DFT results

With PBEsol, we obtain for Y2TaNbO8 [Pnc2] a calculated Eg of 3.02 eV.

With PBEsol, we obtain for tetragonal ordered Zn0.5Cd0.5Te [I-42d] a calculated Eg of 0.89 eV.

Calculations on monoclinic W2NbCN2 [Pm] with PBEsol yield an E_form of -0.52 eV/atom.

Calculations on an atomically thin sheet of In2GaS3 with PBE yield an E_vac − E_CBM of 4.44 eV.

Calculations on BaIn4Si3 [P4/mmm] (+2.4% uniaxial strain along [100], other dimensions held) with revPBE yield a density of electronic states g(E) within roughly 0.2 eV on either side of the Fermi level of 0.478 states/eV per atom, an E_strained − E_unstrained of 2.114 meV/atom and a longitudinal stress in uniaxial tension (+) or compression (−) of 0.924 GPa.

With MACE-MPA-0 (machine-learned potential), we obtain for monoclinic InGaAl2O6 [Cm] (biaxial ε∥ = -0.5%, (001) plane) a volume of 11.1 A^3/atom.

Calculations on orthorhombic ZrMo3Si8 [C222] with SevenNet-l3i5 (machine-learned potential) (remark: without LO-TO splitting) yield an ω_max(Γ) of 418 cm^-1.

Experimentally, unstrained KNbO3 (P4mm) has a volume of 12.98 Å³/atom (diffraction). Calculations on cubic perovskite potassium niobate ([111] axis strained uniaxially by -1.2%) with LDA yield a volume of 12.3 A^3/atom.

With PET-OMat-S (machine-learned potential), we obtain for rhombohedral Li2TaPO6 [R-3] a GH of 126.1 GPa, a Hill-averaged Young's modulus of 306.9 GPa, a C11 of 334.7 GPa, a C12 of 53.47 GPa, a C13 of 134.0 GPa and a C33 of 325.1 GPa.

With PBE+D3(BJ), we obtain for hexagonal TaReS2Te2 [P-6m2] a density of electronic states g(E) within roughly 0.2 eV on either side of the Fermi level of 0.603 states/eV per atom.

With PBE, we obtain for GeSi2N4 [Pm] a static dielectric constant of 8.9.

With LDA, we obtain for an atomically thin sheet of ordered W0.25Mo0.75O3 (remark: doubtful) an E_vac − E_CBM of 8.29 eV.